First-principles data

[HSE06] Ti3Ni2Si4(001) surface in C2/m, #12, 6.8 Å thick film (remark: doubtful: it includes the strain energy of another functional's geometry): surface energy = 2.17 J/m²
[PBEsol] Hf2NiP(010) surface in P21/m, #11, 5.3 Å thick film: mean distance to the nearest neighbour = 2.424 Å, distance between the film's outermost nuclei = 3.731 Å, shortest distance between two atoms = 2.285 Å
[HSE06] Th3N4 in R-3m, P substituting for N (3-fold site), 6.25% P: theoretical widest gap near the Fermi level = 2.213 eV, theoretical gap between filled and empty levels = 2.213 eV [measured: undoped Th3N4 (R-3m): band gap = 1.7 eV]
[r2SCAN+D3(BJ)] In7GaTe3Se5 in P3m1, neutral In vacancy (site 1 of 7), 48-atom cell (remark: doubtful): net spin moment of the cell = 0.367 μB, largest spin moment on one atom = 0.041 μB
[SevenNet-l3i5 (machine-learned potential)] K2Ag2TiSe4 in C222, #21, neutral selenium antisite on the silver site (site 2 of 2), 36-atom host supercell, chemical potentials taken from the elemental phases: defect formation energy = 0.92 eV
[PET-MAD-S 1.6 (machine-learned potential)] Hf2ZnC in Cmcm, #63: shear modulus (Hill average) = 87.40 GPa, Young's modulus (Hill average) = 214.8 GPa, Poisson's ratio (Hill average) = 0.229, longitudinal speed of sound in a polycrystal = 4.605 km/s, transverse speed of sound in a polycrystal = 2.731 km/s, elastic Debye temperature = 362.0 K
[SOGGA11] SrPt2In2 in P21/m, #11, lanthanum substituting for strontium, 12.5% La-doped: density of states within about 0.4 eV of the Fermi level = 0.486 states/eV per atom
[WC] AgIn2AsSe2(100) surface in I-4m2, #119, 8.5 Å thick film: theoretical band gap = 0.00 eV
[r2SCAN] AlMg2SbO6 in R3: volume = 10.0 Å³ per atom
[rev-vdW-DF2] RuWO5(100) surface in Pmma, #51, 9.6 Å thick film: work function = 4.82 eV
[r2SCAN] RuNiSi in Pnma, #62: energy of formation = -0.53 eV per atom
[r2SCAN] Zr3Fe(110) surface in P4/mmm, #123, 9.0 Å thick film (remark: doubtful): largest spin moment on one atom = 1.762 μB
[MACE-MPA-0 (machine-learned potential)] V2W5 in C2/m, #12: lowest optical phonon at the zone centre (negative if imaginary) = 113.7 cm⁻¹
[vdW-DF2] LuVO4 in C2/c, #15, tellurium substituting for vanadium, substituted fraction x = 1/4: net spin moment of the cell = 1.002 μB, largest spin moment on one atom = 0.200 μB
[PBEsol+DMFT] Ta3Nb2CrC6 in P3m1, #156, iron substituting for chromium, substituted fraction x = 1/4: largest lasting moment of a d shell in the paramagnet = 1.758 μB, largest instantaneous moment of a d shell = 2.444 μB
[DD-r2SCANH] K2CdN12 in C2/m, #12, neutral vacant nitrogen site (site 5 of 6), cell size N_atoms = 45: theoretical gap between filled and empty levels = 3.323 eV, net spin moment of the cell = 1 μB, largest spin moment on one atom = 0.246 μB
[PBEsol] Sc5ZrRh4(110) surface in P4/mmm, #123, 9.0 Å thick film (remark: doubtful): density of states within about 0.2 eV of the Fermi level = 0.762 states/eV per atom
[DSH] ZnC2O4 in P21/c, #14: theoretical widest gap near the Fermi level = 7.406 eV, theoretical gap between filled and empty levels = 7.406 eV
[HSE06] Ti3Rh2Pd(101) surface in P4/mmm, #123, 11.2 Å thick film (remark: doubtful: it includes the strain energy of another functional's geometry): surface energy = 1.85 J/m²
[rVV10] ThOHCl in R-3m, #166, atomically thin sheet, 1L nanosheet: ionization potential = 8.06 eV
[r2SCAN+D3(BJ)] BiTe in P-3m1, Sr substituting for Bi (site 3 of 3), 1 in 18 (remark: doubtful): substitution energy = -0.84 eV
[PET-OMat-S (machine-learned potential)] YTiNbIr2 in I-4m2, #119, nickel substituting for iridium, substituted fraction x = 1/10: substitution energy = 1.39 eV
[HSE06] Pd2NiAu(10-10) surface in R-3m, #166, 4.0 Å thick film: work function = 4.92 eV
[PBEsol] YAsTe in Pnma, #62: volume = 24.1 Å³ per atom
[PET-OMat-S (machine-learned potential)] Cs2GeBr6 in Fm-3m, #225: volume = 38.1 Å³ per atom
[LDA] ScFeAl2(110) surface in P4/mmm, #123, 8.3 Å thick film: work function = 4.08 eV
[PBEsol] Mg2ScZn(110) surface in P4mm, #99, 4.4 Å thick film: work function = 3.46 eV
[r2SCAN] BaAl2Te4(101) surface in P4/nbm, #125, 13.1 Å thick film: electron affinity = 3.47 eV
[r2SCAN+rVV10] MoBr4 in C2/m, #12: lattice constant a = 12.20 Å, lattice constant b = 6.928 Å, lattice constant c = 8.609 Å, density = 5.077 g/cm³, mean distance to the nearest neighbour = 2.505 Å, β of the conventional cell = 131.7 °
[r2SCAN+SOC] Ta7W5 in Cmmm, #65, neutral tungsten antisite on the tantalum site (next to 8 Ta), cell size N_atoms = 24: density of states within about 0.4 eV of the Fermi level = 0.774 states/eV per atom
[HSE06] Ga2AlAs3(10-10) surface in P31m, #157, 6.0 Å thick film: theoretical band gap = 1.52 eV
[SOGGA] Ca6S5 in C2/m, (010) surface, 17.9 Å film: theoretical smallest direct gap = 0.288 eV